C4H7I2NS2 (Cc): theory against experiment

### Volume
| source | value | notes |
|---|---|---|
| PBEsol | 15.43 Å³/atom | calculated |
| PET-MAD-S 1.6 (machine-learned potential) | 15.85 Å³/atom | calculated |
| r2SCAN+D3(BJ) | 14.89 Å³/atom | calculated |
| SevenNet-l3i5 (machine-learned potential) | 19.02 Å³/atom | calculated |
| r2SCAN | 15.93 Å³/atom | calculated |
| HSE06+D3(BJ) | 14.55 Å³/atom | calculated |
| rVV10 | 14.81 Å³/atom | calculated |
| r2SCAN+rVV10 | 14.7 Å³/atom | calculated |
| HSE06 | 18.37 Å³/atom | calculated |
| PBEsol+D3 | 13.87 Å³/atom | calculated |
| lab | 15.58 Å³/atom | 293 K, diffraction |